| Formula | Symmetry | Functional | Result | measured |
|---|---|---|---|---|
| orthorhombic K<sub>2</sub>LiInAs<sub>2</sub> | #64 | r2SCAN+rVV10 | formation energy -0.72 eV/atom | - |
| Mn2VGa | Fm-3m | r2SCAN | largest atomic moment 3.38 μB; magnetisation 0.93 T; size of the spin polarisation at Fermi level 5 % | ordered moment 1.28 μB (for Mn, with roughly 8% anti-site disorder, at 6 K, by neutron diffraction), net moment 0.47 μB/atom (at 5 K, on a polycrystal) |